When PtCaAs$_{2}$O$_{8}$ (space group C2/m) ((001) in-plane biaxial strain of +2%, no out-of-plane cell relaxation) is calculated with DFT (r2SCAN) (remark: without LO-TO splitting), the highest-frequency Γ mode without LO–TO splitting is 934 cm^-1. When In2GaAsP2 (space group I-4m2) is calculated with DFT (r2SCAN) (remark: without LO-TO splitting), the highest-frequency Γ mode without LO–TO splitting is 335 cm^-1. When KBi2NbO6 (space group C2/m) is calculated with DFT (r2SCAN) (remark: without LO-TO splitting), the highest-frequency Γ mode without LO–TO splitting is 825 cm^-1. When TiNbMoZn (space group P4mm) is calculated with DFT (r2SCAN) (remark: without LO-TO splitting), the highest-frequency Γ mode without LO–TO splitting is 274 cm^-1. We ran rev-vdW-DF2 on Sn$_{2}$Rh (space group Fm$\bar{3}$m) (remark: without LO-TO splitting) and found that its highest-frequency Γ mode without LO–TO splitting is 142 cm^-1. When In2GaSb3 (space group P3m1) is calculated with DFT (PBEsol) (remark: without LO-TO splitting), the highest-frequency Γ mode without LO–TO splitting is 202 cm^-1. We ran PET-OMat-S (machine-learned potential) on Cu$_{2}$GeSSe$_{2}$ (space group Cmc2$_{1}$) (remark: without LO-TO splitting) and found that its highest-frequency Γ mode without LO–TO splitting is 299 cm^-1. We ran DFT (PBEsol) on half-Heusler TiPtGe (space group F-43m) (remark: without LO-TO splitting) and found that its highest-frequency Γ mode without LO–TO splitting is 247 cm^-1. When Gd$_{2}$Si$_{2}$O$_{7}$ (space group C2/m) ((100)-plane biaxial strain: -0.75%) is calculated with hybrid DFT (HSE06) (remark: without LO-TO splitting), the highest-frequency Γ mode without LO–TO splitting is 1068 cm^-1. We ran PET-MAD-S 1.6+D3(BJ) (machine-learned potential) on AlGaAsSb (space group Pmc2$_{1}$) ((100)-plane biaxial strain: +1%) (remark: without LO-TO splitting) and found that its highest-frequency Γ mode without LO–TO splitting is 353 cm^-1. When SrNiAuAg (space group R3m) is calculated with HSE12 (remark: without LO-TO splitting), the highest-frequency Γ mode without LO–TO splitting is 194 cm^-1. We ran DFT (r2SCAN) on Sc2RuPd (space group P4/mmm) (remark: without LO-TO splitting) and found that its highest-frequency Γ mode without LO–TO splitting is 326 cm^-1. We ran PET-OMAD-S (machine-learned potential) on β-PbF$_{2}$ (remark: without LO-TO splitting) and found that its highest-frequency Γ mode without LO–TO splitting is 239 cm^-1. When it is measured, the highest zone-centre phonon is 257 cm⁻¹ (300 K, Raman scattering). When AlIr$_{2}$ZrY (space group I$\bar{4}$m2) (under uniaxial strain of +1.2% in the [001] direction) is calculated with DFT (PBEsol) (remark: without LO-TO splitting), the highest-frequency Γ mode without LO–TO splitting is 343 cm^-1. We ran DFT (PBEsol) on Ni$_{2}$LuCaAs$_{2}$ (space group P$\bar{3}$m1) (remark: without LO-TO splitting) and found that its highest-frequency Γ mode without LO–TO splitting is 287 cm^-1. We ran DFT (PBEsol) on AuPdPtHf (space group I$\bar{4}$m2) (lattice parameters set to HfPtPdCu values) (remark: without LO-TO splitting) and found that its highest-frequency Γ mode without LO–TO splitting is 201 cm^-1. We ran DFT (r2SCAN) on AsTe$_{2}$ (space group C2/m) (remark: without LO-TO splitting) and found that its highest-frequency Γ mode without LO–TO splitting is 212 cm^-1. When BaGe$_{2}$O$_{5}$ (space group C2/c) is calculated with DFT (PBEsol) (remark: without LO-TO splitting), the highest-frequency Γ mode without LO–TO splitting is 793 cm^-1. When Sn$_{2}$Si$_{2}$Ge (space group R3m) (under uniaxial strain of -1.6% in the [0001] direction) is calculated with PET-OMat-S (machine-learned potential) (remark: without LO-TO splitting), the highest-frequency Γ mode without LO–TO splitting is 381 cm^-1. When Ru$_{2}$VSi (space group Fm$\bar{3}$m) (at 10 GPa) is calculated with DFT (PBEsol) (remark: not the ground state; without LO-TO splitting), the highest-frequency Γ mode without LO–TO splitting is 326 cm^-1. When LaPd2In (space group R-3m) is calculated with DFT (PBEsol) (remark: without LO-TO splitting), the highest-frequency Γ mode without LO–TO splitting is 176 cm^-1. When Co$_{2}$CaAs$_{2}$ (space group P$\bar{3}$m1) is calculated with DFT (PBEsol) (remark: without LO-TO splitting), the highest-frequency Γ mode without LO–TO splitting is 290 cm^-1. We ran DFT (r2SCAN) on Cd$_{3}$MgS$_{4}$ (space group P$\bar{4}$3m) ((001)-plane biaxial strain: -0.8%) (remark: without LO-TO splitting) and found that its highest-frequency Γ mode without LO–TO splitting is 336 cm^-1. We ran hybrid DFT (HSE06) on SnPtPd$_{2}$ (space group P4/mmm) ((001)-plane biaxial strain: -1.5%) (remark: without LO-TO splitting) and found that its highest-frequency Γ mode without LO–TO splitting is 210 cm^-1.